Calculated properties

Formula	Symmetry	Case	Method	Remark	Result	lab value
low quartz (silicon(IV) oxide)	-	Cr on the Si site, -1 charge state, S = 3/2, symmetry close to C2	r²SCAN on HSE06 geometries	-	net spin magnetization summed over all Cr sites 2.71 electrons; net spin magnetization summed over all O sites 0.25 electrons; net spin magnetization summed over all Si sites 0.04 electrons	-
diamond cubic elemental silicon	-	complex formed by substitutional N and substitutional Sn, charge 0, spin 1/2, about C3v symmetry, nucleus: Sn with 3 Si at 2.54 Å and 1 N at 2.84 Å, part of the defect and with the most spin	HSE06 hybrid DFT	the isotropic part lacks core polarization	principal ¹¹⁹Sn hyperfine coupling constant of smallest magnitude -2035 MHz; ¹¹⁹Sn HFC tensor principal value (second largest in magnitude) -2035 MHz; principal ¹¹⁹Sn hyperfine coupling constant of largest magnitude -2954 MHz	-
gaseous TaCl4(NC4H8)	-	name: tetrachloro(pyrrolidino)tantalum	ωB97M-V//ωB97X-D3(BJ)	not checked against measurements	ionization energy without geometry relaxation 9.48 eV; first adiabatic ionization energy 8.35 eV; vertical electron affinity EA_v 1.77 eV; adiabatic electron affinity 2.08 eV; vertical detachment energy of the anion 2.43 eV	-
chlorine on Al sites in the RuAl(110) / Si-terminated 3C-SiC(111) coincidence interface	-	substituting on the most compressed Al site, one solute atom per 1.64 nm², matched at 13:20 surface cells, rotated by 16.1°, SiC strained by 0.8% and -1.3%	r2SCAN meta-GGA	not checked against measurements; an idealized interface, with no sites tried inside the SiC; the host has moments that may be an artifact	E_seg relative to a substitutional site in bulk RuAl (negative if bound) -0.20 eV	-
Ti(NMe2)4 adsorbed on bare β-Ga2O3(010)	-	coverage 0.73 × 10¹⁴ cm⁻², molecular state	r²SCAN+rVV10	not checked against measurements; partly dissociated, with a bond stretched by over 18%; the surface is metastable, as it has a lower form; a bond of the surface opens	electronic adsorption energy ΔE_ads, exothermic negative -4.92 eV	-
rutile SnO2	P42/mnm	Ti on Sn's site, charge 0, atom: Sn with 6 O at 2.05 to 2.09 Å, 3.2 Å from the defect	PBEsol ΔSCF on r²SCAN geometries	such values missed their lab check, which had only other elements	Sn 3d XPS chemical shift relative to the defect-free host 0.03 eV	-
amorphous In-Ga-Zn oxide (In:Ga:Zn = 1:1:2)	-	O atom (bonded to 1 In, 1 Ga and 1 Zn; 2.61 Å from the defect) at interstitial H (charge -1; as a hydroxyl; nearest metals Ga at 2.4 Å, In at 2.6 Å, Zn at 2.9 Å, Ga at 3.1 Å and Ga at 3.3 Å)	r2SCAN meta-GGA	such values missed their lab check; a learned potential made the glass; metals trap two of the electrons, and in HSE06 such forms are almost never as stable as charge +1; includes a lasting rearrangement of the glass; the sign means little, as η is near 1	¹⁷O NMR quadrupolar coupling parameter C_Q 4.60 MHz; ηQ 0.93	-
180° DW on (11-20) in wurtzite-type BN	-	armchair IDB, ε11 = ε22 = +2% (3 = polar axis)	r²SCAN+rVV10	not checked against measurements; small changes of the gap are unreliable	theoretical band gap (of a single domain, on the supercell's k-mesh) 5.80 eV; theoretical band gap (with the walls, on the supercell's k-mesh) 5.77 eV; VBM shift relative to a single domain -0.03 eV; CBM relative to the single-domain CBM -0.06 eV	-
tetragonal Hf0.5Zr0.5O2:La,Ta (P42/nmc, 6.25% La and 6.25% Ta relative to all cations)	-	Hf14Zr14La2Ta2O64 SQS supercell, one configuration, matched to the polar phase's (001) plane at 0% biaxial strain, own lowest-energy orientation	DFT (PBEsol)	not checked against measurements; the tetragonal cell is distorted, and is tetragonal only on average	pseudocubic short-axis length 5.072 Å; pseudocubic lattice parameter bpc, with apc ≤ bpc ≤ cpc 5.098 Å; longest cell edge in the pseudocubic setting 5.263 Å	-
clean (010) facet of α-MoO3	-	ligand transfer O* + BF3 → O-BF2* + F*, which hands F to a top Mo atom (originally bonded to 6 O), 1.29 nm² surface cell	ωB97M-V//r²SCAN+rVV10	not checked against measurements; the slab may be too thin	initial-state adsorption energy E_ads (negative values indicate binding) -0.26 eV	-
solid Al(C17H32N3)(Me)2 (C17H32N3 has SMILES CCN(CC)C(=NC1CCCCC1)[N-]C1CCCCC1)	-	molecular crystal, space group C2/c, 2 formula units per primitive cell	r²SCAN-D4//rev-vdW-DF2	the same calculation in rev-vdW-DF2 missed its lab check on differences between like compounds	sublimation energy excluding zero-point and thermal contributions 125.0 kJ mol⁻¹; enthalpy of sublimation at 298 K 121.6 kJ mol⁻¹; ΔE_disp (D4 part of the static sublimation energy) 82.1 kJ mol⁻¹	-
Ge substituting for one Mo atom at a depth of 3.0 Å in Mo(100)	-	-	rev-vdW-DF2	-	h_Ge above the clean-surface top atomic plane -3.08 Å; Ge offset from the lattice site 0.05 Å; r(Ge–nearest Mo) 2.71 Å; q_Bader(Ge) -0.40 e; maximum atomic displacement d_max in the host 0.17 Å	-
IrSi	Pnma	(001) surface, outer planes as cut: Si/Ir/Ir/Si at depths of 0.0/0.9/1.4/2.3 Å, axes: 5.6 × 3.3 × 6.3 Å	rev-vdW-DF2	not checked against measurements	WF 4.95 eV	IrSi (Pnma): work function 5.08 eV (photoemission in UHV)
the gas-phase dissociative electron attachment e⁻ + SnCl3(NHtBu) → SnCl2(NHtBu) + Cl⁻	-	-	ωB97M-V//ωB97X-D3(BJ)	not checked against measurements	thermochemical threshold at 0 K 0.02 eV	-
one aluminum atom incorporated at the ruthenium lattice site 4.2 Å below the ruthenium/silicon-terminated (110) surface of RuSi with the CsCl-type structure	-	-	BEEF-vdW on rescaled rev-vdW-DF2 geometries	the same calculation in rev-vdW-DF2 missed its lab check on pure metals	substitution energy E_sub (Al on the Ru site, elemental solid reference states) 2.35 eV	-
bare Si0.5Ge0.5(100), with buckled dimers (p(2×2)) versus amorphous SiO2 with 4.1 OH per nm²	-	initial uptake of Si2H6 with no inhibitor, p_precursor = 10 Pa	transition-state theory on optB88-vdW//r²SCAN+rVV10 (no better than guessing on published processes)	r2SCAN+rVV10 missed its lab check on sticking probabilities; first steps on ideal surfaces, not a film's selectivity; one patch of a glass that a learned potential made; the limits are for a further step that takes 1 s or no time; the slab has a lower form; this approach missed its lab check on selectivity	lower limit of log10 of the uptake-rate selectivity for bare SiGe over SiO2 at 400 °C 5.8; lower limit of log10 of the uptake-rate selectivity for bare SiGe over SiO2 at 500 °C 3.9; lower limit of log10 of the uptake-rate selectivity for bare SiGe over SiO2 at 600 °C 3.3; upper bound on the base-10 logarithm of the ratio of the uptake rate on adsorbate-free SiGe to that on SiO2 at 400 °C 8.2; upper bound on the base-10 logarithm of the ratio of the uptake rate on adsorbate-free SiGe to that on SiO2 at 500 °C 7.2; upper bound on the base-10 logarithm of the ratio of the uptake rate on adsorbate-free SiGe to that on SiO2 at 600 °C 6.4	-
AlF + H → Al + HF (all species adsorbed on Al-terminated Al3Ta(110))	-	-	r²SCAN+rVV10//rev-vdW-DF2	this method puts whole depositions too far uphill	reaction energy at infinite separation of the adsorbed species 1.17 eV	-
surface decomposition of AlCl2I* to AlCl2* + I* on the Al termination of Al3Ti(110)	-	-	RPBE//rev-vdW-DF2	-	energy barrier for the surface reaction from the adsorbed initial state 0.06 eV; ETS − E(gas-phase reactant) -1.20 eV	-
Ru(0001) (clean surface)	-	reaction HfCp(NMe2)3 → C11H22HfN3* + H* (by C-H scission; HfCp(NMe2)3 = (cyclopentadienyl)tris(dimethylamido)hafnium) at a full inhibitor layer of 2,2,6,6-tetramethyl-3,5-heptanedione (enol) (bound by Hthd → C11H19O2* + ½ H2; 1.9 per nm²), 1.57 nm² supercell, gas pressure 10 Pa	transition-state theory on optB88-vdW//r²SCAN+rVV10	not checked against measurements; with estimated vibrations	Arrhenius activation energy of the reaction from the adsorbed state at 250 °C 2.10 eV; log10 of the surface reaction rate constant relative to the adsorbed state, k in s⁻¹, T = 250 °C -11.8; log10 of the reaction probability per impingement at T = 250 °C -23.6	-
HfO2 (hafnium(IV) oxide)	Pca21, no. 29	O vacancy, charge +1, spin 1/2, on the O site with 3 Hf at a mean 2.10 Å, about C1 symmetry, nucleus: O with 4 Hf at 2.12 to 2.29 Å, 2.12 Å from the atom with the most spin	r²SCAN on HSE06 geometries	the electron may be partly the host's own	electric quadrupole interaction constant eQV_zz/h of O-17 -1.17 MHz; integrated spin magnetization in the atom's Voronoi volume 0.014 electrons	-
Al3Sc (scandium trialuminide)	Pm-3m, no. 221	Ar in an interstitial position, most stable site, Ar takes a site of Al and pushes that atom out, Ar next to 9 Al and 4 Sc, host Al displaced off the lattice sites, Ar taken from Ar gas	PBEsol on rescaled r²SCAN geometries	not checked against measurements; the small cell strains the interstitial, raising its energy	E_sol (no ZPE) 7.83 eV; ZPE-corrected solution energy (ZPE from r2SCAN) 7.85 eV	-
a-InGaO (In:Ga = 2:1)	-	O atom (bonded to 4 In; 3.47 Å from the defect) at an O vacancy holding one H (charge +1; as H on metal; the missing O was bonded to 2 In and 1 Ga; nearest metals In at 1.9 Å, In at 2.1 Å, Ga at 2.6 Å, Ga at 3.1 Å and Ga at 3.3 Å)	LAK on r²SCAN geometries	such values missed their lab check; a learned potential made the glass	¹⁷O NMR quadrupolar coupling parameter C_Q 1.43 MHz	-
rutile TiO2 with 2 Al_Ti and 1 V_O per 8-f.u. cell	-	(101) film held at 50% of the full epitaxial strain for a SnO2 substrate, most favorable configuration found, space group P1, ideal rutile coordinate system	DFT (PBEsol)	the same calculation in r2SCAN+rVV10 missed its lab check; the cell is polar, so this may be a frozen ferroelectric's response; r2SCAN+rVV10 missed a lab check of how strain shifts anatase's soft mode; undoped rutile TiO2 comes out much too soft	soft TO mode frequency for E ∥ a 230 1/cm; frequency of the soft mode polarized along b 252 1/cm; c-axis soft-mode frequency 117 1/cm; fraction of the a-axis ionic permittivity due to the soft mode 0.12; soft-mode dielectric strength normalised to the sum over all polar phonons (E ∥ b) 0.16; proportion of the ionic dielectric response along c arising from the soft phonon 0.70	-
gas-phase dissociation GaMe(NHMe)⁺ → GaMe + NHMe⁺ (rearranged)	-	-	ωB97M-V//ωB97X-D3(BJ)	not checked against measurements	dissociation energy at 0 K 1.54 eV	-
TaN (tantalum(III) nitride)	P-6m2, no. 187	F trapped at a vacancy of N, F adjacent to 6 Ta and 8 N, including the cost of creating the N vacancy, relative to gas-phase F2 and pure nitrogen	RPBE on rescaled r²SCAN geometries	not checked against measurements	E_sol (no ZPE) 2.70 eV; ZPE-corrected solution energy (ZPE from r2SCAN) 2.73 eV	-
β-trisilicon tetranitride	-	H in an interstitial position, N↑ − N↓ equivalent to 1 μB at q = 0 and 0 μB at q = -1, higher-lying local minimum at q = 0	r2SCAN meta-GGA	one charge is never the lowest (negative U); such barriers missed their lab check, and real ones can be far lower	ΔEb for electron capture, q = 0 (classical, from potential energy curves along the configuration coordinate) 0.65 eV	-
gas-phase reaction CH3CHCCCH2 → CH2CCCH + CH3	-	-	a collision-limit estimate on ωB97M-V//PBE0-D3(BJ) with Lindemann falloff	not checked against measurements	lg(k_upper / s⁻¹) at 300 °C, 100 Pa of N2 -13.3	-
antipolar orthorhombic (Pbca) ZrO2 with Sr on 3.12% of the cation sites and compensating vacancies on 1.56% of the O sites	-	clamped to the polar phase's (001) plane at +2% biaxial strain, in its own lowest orientation, one quasi-random Zr31SrO63 cell	r²SCAN+rVV10	not checked against measurements	energy difference from the polar Pca2_1 film, E − E_film(Pca2_1) -24.9 meV per formula unit	-
molecule of O2 occupying an interstice in an amorphous oxide of In and Zn in the atomic ratio 1:2	-	charge -1, as a superoxide ion, with O bonded to Zn at 2.03 Å, Zn at 2.27 Å, and O bonded to Zn at 2.15 Å, Zn at 2.37 Å	r2SCAN meta-GGA	a learned potential made the glass	O–O bond length 1.339 Å; highest defect-mode frequency in the harmonic, fixed-host approximation 1102 1/cm; mean Bader charge on those oxygen atoms -0.41 e	-
amorphous In-Ga-Zn oxide (In:Ga:Zn = 1:2:1)	-	O atom (bonded to 1 In, 1 Ga and 2 Zn at 1.89 to 2.15 Å), defect-free, quenched sample 2	LAK on r²SCAN geometries	such values missed their lab check; a learned potential made the glass	¹⁷O NMR quadrupolar coupling parameter C_Q -3.10 MHz	-
hydrogen-terminated Si0.5Ge0.5(100) (2×1 reconstruction, one hydrogen atom at each end of every dimer)	-	band of the Si-H stretch of SiH bonded to three Ge (mixed with the Si-H stretch of SiH bonded to two Ge and Si; one mode per cell), cell area 1.2 nm²	rev-vdW-DF2	one random arrangement of the alloy	⟨d⟩ of the stretching bonds 1.505 Å	-
amorphous InGaZnO4 (cooled at 270 K/ps)	-	O atom (bonded to 1 Ga and 2 Zn; 3.25 Å from the defect) at an O vacancy holding one H (charge -1; as H on metal; the missing O was bonded to 2 In and 2 Zn; nearest metals Zn at 1.9 Å, In at 2.0 Å, In at 2.5 Å, Zn at 2.8 Å and In at 3.5 Å)	HSE06 on r²SCAN geometries	such values missed their lab check; a learned potential made the glass; metals trap two of the electrons, and in HSE06 such forms are almost never as stable as charge +1; includes a lasting rearrangement of the glass	¹⁷O NMR quadrupolar coupling parameter C_Q 4.72 MHz	-